Computed values

Zn2MgO3 (Imm2) by evGW0 → calculated VBM–CBM gap 4.23 eV; vs measured: Zn2MgO3 (alloy, P63mc): band gap 3.99 eV (film, optical transmission)
CdTlLiSe3 (Cm) by r2SCAN+rVV10 → crystal density 5.69 g/cm^3, formation energy ΔE_cp relative to the most competing phases 5 meV/atom, atomisation energy per atom 2.95 eV per atom
Cs5P2I2 (Cmce), (011) surface by r2SCAN+rVV10 (remark: perhaps lowered by a distortion) → surface formation energy 0.23 J/m²
ordered Ge0.5Si0.5S2 (I-4), B_Si center by the study of a defect (r2SCAN, against HSE06's band edges) → dopant E_form (mid-gap Fermi level) 0.60 eV